According to HSE06, In$_{2}$Al$_{5}$P$_{5}$As$_{2}$ [R3m] has a calculated widest DOS gap near the Fermi level E$_{F}$ of 1.771 eV and a calculated energy gap between occupied and unoccupied states of 1.771 eV. According to CAM-B3LYP, a Ga-on-Al substitution in CuHg$_{2}$AlSe$_{4}$ [I$\bar{4}$] (substitution level 1/4) has a calculated widest DOS gap near the Fermi level E$_{F}$ of 3.203 eV and a calculated energy gap between occupied and unoccupied states of 3.203 eV. According to HSE06, Cs$_{2}$ScAgF$_{6}$ [Fm$\bar{3}$m] has a calculated widest DOS gap near the Fermi level E$_{F}$ of 5.718 eV and a calculated energy gap between occupied and unoccupied states of 5.718 eV. According to r²SCAN, a Ru-on-Zn substitution in monoclinic ZnWO$_{4}$ (substitution level 1/4) has a calculated widest DOS gap near the Fermi level E$_{F}$ of 2.093 eV and a calculated energy gap between occupied and unoccupied states of 0.817 eV. At the DD-RSH-CAM level, In$_{2}$Al$_{2}$P$_{3}$As [Fmm2] shows a calculated widest DOS gap near the Fermi level E$_{F}$ of 2.081 eV and a calculated energy gap between occupied and unoccupied states of 2.081 eV. According to evGW0@r2SCAN, Sr substituting for Ba in Ba2InTaO6 [Fm-3m] (1 in 8) has a calculated widest DOS gap near the Fermi level E$_{F}$ of 6.306 eV and a calculated energy gap between occupied and unoccupied states of 6.306 eV. Experimentally, undoped LaGaO3 (Pnma) has a band gap of 4.4 eV. At the HISS level, P substituting for O (site 2 of 2) in orthorhombic LaGaO3 [Pnma] (1 in 24) (remark: doubtful: the cell isn't fully relaxed) shows a calculated widest DOS gap near the Fermi level E$_{F}$ of 2.154 eV, a calculated energy gap between occupied and unoccupied states of 2.154 eV, a M$_{tot}$ per cell of 1 Bohr magnetons and a highest spin moment of any atom of 0.426 Bohr magnetons. According to HSE06+D3(BJ), a S-on-Se substitution (site 4 of 4) in InGa$_{3}$Se$_{4}$ [P6$_{3}$mc] (substitution level 1/24) has a calculated widest DOS gap near the Fermi level E$_{F}$ of 1.537 eV and a calculated energy gap between occupied and unoccupied states of 1.537 eV. At the DD-r2SCANH level, InAl$_{3}$As$_{4}$ [P3m1] shows a calculated widest DOS gap near the Fermi level E$_{F}$ of 1.996 eV and a calculated energy gap between occupied and unoccupied states of 1.996 eV. According to r²SCAN, La$_{2}$NiPtO$_{6}$ [P2$_{1}$/c] has a calculated widest DOS gap near the Fermi level E$_{F}$ of 1.680 eV and a calculated energy gap between occupied and unoccupied states of 1.680 eV. According to HSE06, Ga3NP2 [R3] has a calculated widest DOS gap near the Fermi level E$_{F}$ of 0.351 eV and a calculated energy gap between occupied and unoccupied states of 0.351 eV. According to r²SCAN, Na$_{2}$MgC$_{2}$O$_{6}$ [R$\bar{3}$] has a calculated widest DOS gap near the Fermi level E$_{F}$ of 5.214 eV and a calculated energy gap between occupied and unoccupied states of 5.214 eV. When CdSiP2 (I-42d) is measured, the band gap is 2.2 eV. At the r2SCAN+D3(BJ)-ATM level, CdSiP$_{2}$ [I$\bar{4}$2d] shows a calculated widest DOS gap near the Fermi level E$_{F}$ of 1.569 eV and a calculated energy gap between occupied and unoccupied states of 1.569 eV. At the PBEsol level, Mn$_{3}$O$_{4}$ [I4$_{1}$/a] shows a calculated widest DOS gap near the Fermi level E$_{F}$ of 0.281 eV and a calculated energy gap between occupied and unoccupied states of 0.281 eV. At the LDA level, GaAl$_{7}$P$_{4}$As$_{4}$ [P1] shows a calculated widest DOS gap near the Fermi level E$_{F}$ of 1.280 eV and a calculated energy gap between occupied and unoccupied states of 1.280 eV. According to HISS, 2H-CuAlO2 [P63/mmc] has a calculated widest DOS gap near the Fermi level E$_{F}$ of 4.425 eV and a calculated energy gap between occupied and unoccupied states of 4.425 eV. According to PBEsol, As substituting for Bi in K4ZnBi2 [C2221] (1 in 8) has a calculated widest DOS gap near the Fermi level E$_{F}$ of 0.489 eV and a calculated energy gap between occupied and unoccupied states of 0.489 eV. According to HSE06, a S-on-O substitution (site 2 of 3) in PbTiO$_{3}$ [C2/c] (substitution level 1/24) has a calculated widest DOS gap near the Fermi level E$_{F}$ of 3.803 eV and a calculated energy gap between occupied and unoccupied states of 3.803 eV. At the AM05 level, a Si-on-B substitution in Ba$_{2}$MgB$_{2}$O$_{6}$ [R$\bar{3}$m] (12.5% Si substitution) shows a calculated widest DOS gap near the Fermi level E$_{F}$ of 2.210 eV and a calculated energy gap between occupied and unoccupied states of 0.772 eV. According to HSE06+D3(BJ), the neutral Br vacancy in Y$_{2}$O$_{2}$BrI [P4mm] (simulation box of 48 atoms) has a calculated widest DOS gap near the Fermi level E$_{F}$ of 2.702 eV, a calculated energy gap between occupied and unoccupied states of 1.112 eV, a M$_{tot}$ per cell of 1 Bohr magnetons and a highest spin moment of any atom of 0.062 Bohr magnetons. According to PBE0, a Pb-on-Ge substitution in CaTiGeO$_{5}$ [C2/c] (substitution level 1/4) has a calculated widest DOS gap near the Fermi level E$_{F}$ of 4.364 eV and a calculated energy gap between occupied and unoccupied states of 4.364 eV. According to HSE06, BaMgSiS$_{4}$ [P2$_{1}$/m] has a calculated widest DOS gap near the Fermi level E$_{F}$ of 3.545 eV and a calculated energy gap between occupied and unoccupied states of 3.545 eV. At the HSE06 level, a two-dimensional structure of RhTeBr shows a calculated widest DOS gap near the Fermi level E$_{F}$ of 2.141 eV and a calculated energy gap between occupied and unoccupied states of 2.141 eV. According to CAM-B3LYP, Ga$_{3}$Al$_{4}$As$_{7}$ [R3] has a calculated widest DOS gap near the Fermi level E$_{F}$ of 4.595 eV and a calculated energy gap between occupied and unoccupied states of 4.595 eV. In the lab, undoped MgGeP2 (sphalerite, F-43m) shows a band gap of 2.0 eV. At the r²SCAN level, an As-on-P substitution in MgGeP$_{2}$ [I$\bar{4}$2d] (substitution level 1/16) shows a calculated widest DOS gap near the Fermi level E$_{F}$ of 1.708 eV and a calculated energy gap between occupied and unoccupied states of 1.708 eV. At the r2SCANh level, K$_{2}$SnHfSe$_{4}$ [P2/m] shows a calculated widest DOS gap near the Fermi level E$_{F}$ of 0.691 eV and a calculated energy gap between occupied and unoccupied states of 0.691 eV. As measured, undoped YTaO4 (phase not stated) has an optical gap of 5.1 eV (absorbance spectrum). At the r2SCAN+D3(BJ)-ATM level, a neutral O vacancy (3-fold site) in YTaO4 [Pmn21] (24-atom cell) shows a calculated widest DOS gap near the Fermi level E$_{F}$ of 3.242 eV and a calculated energy gap between occupied and unoccupied states of 0.234 eV. At the HSE06 level, a neutral Br vacancy (site 2 of 2) in Rb4AuBr3 [Cmmm] (32-atom cell) shows a calculated widest DOS gap near the Fermi level E$_{F}$ of 2.971 eV, a calculated energy gap between occupied and unoccupied states of 0.529 eV, a M$_{tot}$ per cell of 1 Bohr magnetons and a highest spin moment of any atom of 0.020 Bohr magnetons. At the HSE06 level, Ge substituting for In (site 3 of 4) in In4TeS3 [Pm] (6.25% Ge) shows a calculated widest DOS gap near the Fermi level E$_{F}$ of 0.702 eV, a calculated energy gap between occupied and unoccupied states of 0.621 eV, a M$_{tot}$ per cell of 1 Bohr magnetons and a highest spin moment of any atom of 0.180 Bohr magnetons. In experiments on Mg0.25Zn0.75O (alloy, wurtzite, P63mc), the band gap is 3.8 eV (film, 300 K, optical absorption). At the r2SCAN+D4 level, MgZn$_{3}$O$_{4}$ [P2$_{1}$/m] shows a calculated widest DOS gap near the Fermi level E$_{F}$ of 2.323 eV and a calculated energy gap between occupied and unoccupied states of 2.323 eV. According to HSE06, a neutral Cs self-interstitial in CsCaN$_{3}$O$_{6}$ [R3] (simulation box of 44 atoms) has a calculated widest DOS gap near the Fermi level E$_{F}$ of 3.789 eV, a calculated energy gap between occupied and unoccupied states of 0.000 eV, a M$_{tot}$ per cell of 1 Bohr magnetons and a highest spin moment of any atom of 0.083 Bohr magnetons. At the PBEsol level, Y$_{6}$ScInN$_{8}$ [P2/m] shows a calculated widest DOS gap near the Fermi level E$_{F}$ of 0.402 eV and a calculated energy gap between occupied and unoccupied states of 0.402 eV.